Computed values

Ga3Er (No. 221) / r2SCAN meta-GGA (remark: 4f levels left out) / computed band gap 0.00 eV
MgSc3O4 (Pm-3m) / r2SCAN meta-GGA / computed band gap 0.00 eV
YLiRb2Br6 (No. 87) / HSE06 hybrid DFT / computed band gap 5.49 eV
Nb3CuO8 (No. 14) / HSE06 hybrid DFT / computed band gap 1.76 eV; vs lab value: band gap 1.27 eV (powder, optical absorption edge)